Compound; Symmetry; Case; Functional; Theoretical band gap [eV]; lab value
(010) monoclinic Rb₄Au₂O surface; C2/m, no. 12; film 8.7 angstroms in thickness; DFT-HSE06; 1.88; -
(112̄0) hexagonal CaCdPH surface; P6₃mc, no. 186; film 10.5 angstroms in thickness; HISS; 2.37; -
(100) orthorhombic Sc₂Ru₃In surface; Cmmm, no. 65; film 4.4 angstroms in thickness; DFT-PBEsol; 0.00; -
Zr4Ga2BC; P2/m; -; HISS; 0.00; -
orthorhombic MgCdHg₃Te₅; Imm2, no. 44; -; DFT-r2SCAN; 0.38; -
FeSi4P4; P1; -; DFT-HSE06; 1.85; band gap = 1.18 eV (powder, diffuse reflectance)
(110) tetragonal TaRh₅Ga₄ surface; P4/mmm, no. 123; film 8.3 angstroms in thickness; DFT-HSE06; 0.00; -
CoIn; P6/mmm; (10-10) surface, 10.4 Å film; DFT-PBEsol; 0.00; -
kesterite Cu₂ZnSiS₄; I4̄, no. 82; -; DFT-PBEsol; 1.63; Cu2ZnSiS4 (α, orthorhombic): band gap = 3.25 eV
(112̄0) trigonal InAlPSb surface; P3m1, no. 156; film 4.2 angstroms in thickness; LAK; 2.04; -
(010) orthorhombic Ti₅WGe₂Si₂ surface; Cmmm, no. 65; film 8.7 angstroms in thickness; HISS; 0.00; -
rhombohedral Sr₂NH; R3̄m, no. 166; -; DFT-HSE06; 2.76; -